According to mBEEF, chalcopyrite CdGeAs<sub>2</sub> (I-42d, No. 122) (remark: doubtful: the gap is so narrow that the bands may be crossed or inverted) has a computed direct band gap of 0.049 eV. In the lab, CdGeAs2 (I-42d) shows a band gap of 0.57 eV.
At the B1WC level, monoclinic Ba2 La1 Nb1 O6 (C2/m, No. 12) (+3% uniaxial strain along [010], other dimensions held) shows a computed direct band gap of 4.514 eV.
At the HSEsol level, monoclinic Hg4 Se1 Sn1 Te4 (Cm, No. 8) shows a computed direct band gap of 0.897 eV.
According to evGW@r2SCAN, cubic ordered Cd<sub>0.75</sub>Zn<sub>0.25</sub>S (P-43m, No. 215) has a computed direct band gap of 2.669 eV.
According to r2SCANh, tetragonal Br3 Cs1 Pb1 (P4/mbm, No. 127) (-2% uniaxial strain along [100]) has a computed direct band gap of 2.686 eV.
According to DD-r2SCANH, Cd2Zn3Te2O3 (P1) (on the lattice of Mg2Zn3Te2O3) has a computed direct band gap of 1.218 eV.
According to DD-PBE0+SOC, C5Cl2BrI2N (P21/c) has a computed direct band gap of 4.347 eV.
At the r2SCAN+D3(BJ) level, CO<sub>2</sub>-III (at 4 GPa) shows a computed direct band gap of 8.098 eV.
At the evGW@r2SCAN level, monoclinic Ge1 H4 (C2/c, No. 15) (at 2 GPa) shows a computed direct band gap of 9.306 eV.
According to B3PW91, trigonal Hf1 S4 Se2 Sn2 (P-3m1, No. 164) has a computed direct band gap of 2.416 eV.
According to DFT (r2SCAN), rhombohedral Al2 La1 O6 Sc1 (R32, No. 155) has a computed direct band gap of 4.240 eV.
According to HSE06+D3, trigonal S5 Se3 Sn2 Zr2 (P3m1, No. 156) (at 2 GPa) has a computed direct band gap of 1.980 eV.
According to hybrid DFT (HSE06), rutile SnO<sub>2</sub> (P4<sub>2</sub>/mnm, No. 136) (-1.5% biaxial strain in the (100) plane) has a computed direct band gap of 3.120 eV, a hole effective mass m<sub>h</sub>* harmonically averaged over directions of 1.416 m_e, an E<sub>strain</sub> of 5.201 meV per atom and a mean biaxial stress (tension positive) of -4.573 GPa. As measured, SnO2 (P42/mnm) has a band gap of 3.5 eV (n-type electrode).
According to revTPSS, monoclinic Br2 Hf1 I4 In2 (C2/m, No. 12) has a computed direct band gap of 2.164 eV.
At the mBJ level, Cs2YBiS4 (P2/m) shows a computed direct band gap of 2.906 eV.
At the hybrid DFT (HSE06) level, wurtzite HgS shows a computed direct band gap of 0.459 eV. Experimentally, HgS (P3121) has a band gap of 2.0 eV (red form).